We ran HSEsol on NaCl-type sodium iodide (-4.5% uniaxial strain along [111]) and found that its computed bandgap energy is 4.48 eV. Experiment gives unstrained NaI (Fm-3m) a band gap of 6.0 eV.
We ran HSEsol on Hf2ZrVO8 (Cmmm) and found that its computed bandgap energy is 2.52 eV.